Computed values

YInN2 [C2/m]
functional: GGA-PBEsol
volume: 13 Å³ per atom

Ti2SiGeO8 [I-4m2]
functional: r²SCAN
hole mass (harmonic mean over directions): 1.955 m_e
shear modulus (Hill average): 92.96 GPa
Young's modulus (Hill average): 246.6 GPa
elastic constant C11: 383.8 GPa
elastic constant C12: 129.1 GPa

AlGa [Cmcm]
functional: SG4
volume: 18 Å³ per atom

MgHfTiO5 [Cmc21]
functional: optB88-vdW
calculated band gap: 3.3 eV

Ta7Ge [Pm-3]
functional: GGA-PBEsol
density of states within about 0.2 eV of the Fermi level: 0.768 states/eV per atom
shear modulus (Hill average): 88.55 GPa
Young's modulus (Hill average): 232.0 GPa
elastic constant C11: 332.9 GPa
elastic constant C12: 138.4 GPa
elastic constant C44: 83.19 GPa

Ba4Mg3Al [P4/mmm]
functional: HSE
bulk modulus: 18 GPa

Na3LiS4 [Amm2]
functional: SevenNet-0 (machine-learned potential)
remark: doubtful: it relaxed to a cell whose proportions differ from the given one's by over 8%; without LO-TO splitting
top optical phonon: 436 cm⁻¹

AgCu2Cl4 [P-42m]
functional: AM05
remark: doubtful: the average over energy may be far from the value at the Fermi level itself, and can even change the other way
density of states within about 0.2 eV of the Fermi level: 1.101 states/eV per atom

Nb3Cu [P4/nmm]
functional: MGGAC
calculated band gap: 0.0 eV

Nb3VTe8 [P-6m2]
functional: r²SCAN+D3(BJ)
net moment: 0.3 μB per atom

K2BaMnV2O8 [P-3m1], -1% (11-20) biaxial strain
functional: PBEsol+U
largest spin moment on one atom: 4.559 μB

Ca2ZrSnS6 [P21/c]
functional: r²SCAN
hole mass (harmonic mean over directions): 0.626 m_e

LaY2Co2B2O3 [I4/mmm], +1% (001) biaxial strain
functional: PET-OMat-S (machine-learned potential)
volume: 13 Å³ per atom

Pb2Ge3C [P3m1], on the lattice of Sn2Ge3C
functional: HSE
calculated band gap: 0.0 eV

ZrGaAl2 [I4/mmm]
functional: vdW-DF2
density of states within about 0.2 eV of the Fermi level: 0.316 states/eV per atom
mean Fermi velocity: 6.607 10⁵ m/s

HfFe4Co [F-43m]
functional: GGA-PBEsol
bulk modulus: 184 GPa

CrGaB2O6 [R-3], +1.5% uniaxial strain along [0001]
functional: GGA-PBEsol
remark: doubtful
hole mass (harmonic mean over directions): 4.039 m_e

C2H4P4 [Cc]
functional: rVV10
mean electron mass: 0.89 electron masses

AgSn2Te3 [Immm]
functional: PET-OMat-S (machine-learned potential)
volume: 30 Å³ per atom

Ta3Ti3WIr5 [Cmm2], 10 GPa
functional: r²SCAN+rVV10+SOC
density of states within about 0.4 eV of the Fermi level: 0.584 states/eV per atom

SrLiSeF [P4/nmm]
functional: GGA-PBEsol
volume: 19 Å³ per atom

Ca3GeO [Imma], +2.25% [010] uniaxial strain
functional: GGA-PBEsol
volume: 21 Å³ per atom
experiment: unstrained Ca3GeO (Pm-3m): volume = 21.14 Å³/atom (diffraction)

MnFe3Co [I4mm], fixed MnFe3Pt cell
functional: PBEsol+DMFT
largest lasting moment of a d shell in the paramagnet: 3.248 μB
largest instantaneous moment of a d shell: 3.484 μB

BeMg2SeTe2 [Imm2], +2.4% (010) biaxial strain
functional: PET-OMat-S (machine-learned potential)
energy relative to the unstrained cell: 7.507 meV/atom
mean in-plane stress, positive in tension: 1.754 GPa